DFT results

monoclinic Ba1 Ca1 Co1 N2 (space group C2/m, no. 12), S(N) defect (5-fold site), 25% S-doped / DFT (PBEsol) / density of states within about 0.4 eV of the Fermi level 0.523 states/eV per atom / spin polarisation near the Fermi level -27.74 % / net spin moment of the cell 1.54 μB / largest spin moment on one atom 0.658 μB
trigonal As2 Fe1 Nb6 (space group P31m, no. 157) / HSE06 hybrid DFT / density of states within about 0.4 eV of the Fermi level 0.511 states/eV per atom
monoclinic In1 Sr6 Zn1 (space group C2/m, no. 12) / HSE12s (remark: doubtful: the average over energy may be far from the value at the Fermi level itself, and can even change the other way) / density of states within about 0.4 eV of the Fermi level 0.785 states/eV per atom
CaMg2Cu2 (space group C2/m), (001) surface, 10.0 Å film / HSE06 hybrid DFT / density of states within about 0.2 eV of the Fermi level 0.388 states/eV per atom
cubic neptunium nitride (0 0 1) surface (space group Fm-3m, no. 225), slab thickness = 4.8 Å / PBEsol+SOC / work function 3.12 eV
monoclinic La2 O6 Sn1 Sr1 (0 0 1) surface (space group P21/c, no. 14), slab thickness = 6.0 Å / r2SCAN+D3(BJ) / surface energy 0.94 J/m²
cubic Al1 Hf1 O6 Sr2 (space group Fm-3m, no. 225), Ca(Sr) defect, 1 of 8 replaced / r2SCAN meta-GGA / substitution energy 0.41 eV
monoclinic S10 Sn4 Zr1 (space group C2/m, no. 12), two-dimensional crystal, layer number N = 1 / rVV10 / cleavage energy 0.35 J/m²
1T-zirconium ditelluride, Re(Zr) defect, 1 of 9 replaced / optB86b-vdW (remark: doubtful) / net spin moment of the cell 1.41 μB
orthorhombic Ga1 La2 Te1 (space group Cmcm, no. 63), Al(Ga) defect, 1 of 8 replaced / PET-OMAD-S (machine-learned potential) / substitution energy 0.59 eV
orthorhombic tantala (space group Pmmn, no. 59), Si(O) defect (site 1 of 3), 10% Si-doped / r2SCAN+SOC (remark: doubtful: the moment doesn't fit the electron count, so bands are partly filled on this k-mesh) / net spin moment of the cell 0.847 μB / largest spin moment on one atom 0.201 μB / largest orbital moment on one atom, in size 0.015 μB
rhombohedral Cd3 Mg2 Te5 (space group R3m, no. 160) / DFT (PBEsol) / calculated smallest direct gap 1.112 eV [experiment: Cd0.6Mg0.4Te (alloy, F-43m): band gap = 2.35 eV (film, 5 K)]
Au4Cu2Li2Zn (space group C2/m) / r2SCAN meta-GGA / bulk modulus 104 GPa
TiMo2Ge6 (space group C222) / DFT-LDA (remark: doubtful: it includes the strain energy of another functional's geometry) / formation energy -0.32 eV per atom
tetragonal Ag1 Pd5 (1 1 0) surface (space group P4/mmm, no. 123), slab thickness = 11.7 Å / r2SCAN meta-GGA (remark: doubtful) / density of states within about 0.2 eV of the Fermi level 1.524 states/eV per atom
MgCuP (space group P-62m), (10-10) surface, 21.7 Å film / BEEF-vdW (remark: doubtful) / work function 3.28 eV
orthorhombic Bi1 Ca2 O7 Sb1 (space group Imma, no. 74) / r2SCAN meta-GGA / volume 13.5 Å³ per atom
L12 TiPd3 (3 1 1) surface, slab thickness = 4.7 Å / r2SCAN meta-GGA / work function 4.38 eV
hexagonal Al1 In3 O6 (11-20) surface (space group P-6m2, no. 187), slab thickness = 5.1 Å / HSE06 hybrid DFT / calculated band gap 2.51 eV
triclinic Cu3 S8 Ta2 Tl3 (space group P1, no. 1), As(S) defect (site 1 of 4), 1 of 16 replaced / SevenNet-0 (machine-learned potential) / substitution energy 1.38 eV
monoclinic Cu4 S6 Si1 Sn1 (space group Cm, no. 8) / r2SCAN meta-GGA / bulk modulus 79 GPa
hexagonal Ba1 Cu2 Si1 (10-10) surface (space group P63/mmc, no. 194), slab thickness = 10.7 Å / HSE06 hybrid DFT (remark: doubtful: it includes the strain energy of another functional's geometry) / surface energy 0.94 J/m²
trigonal Ba1 Hf1 O8 V2 (space group P-3m1, no. 164), Mo(V) defect, 1 of 6 replaced / r2SCAN meta-GGA / substitution energy 2.84 eV
Pt2Ni3Si2 (space group C2/m) / DFT (PBEsol) / volume 12.2 Å³ per atom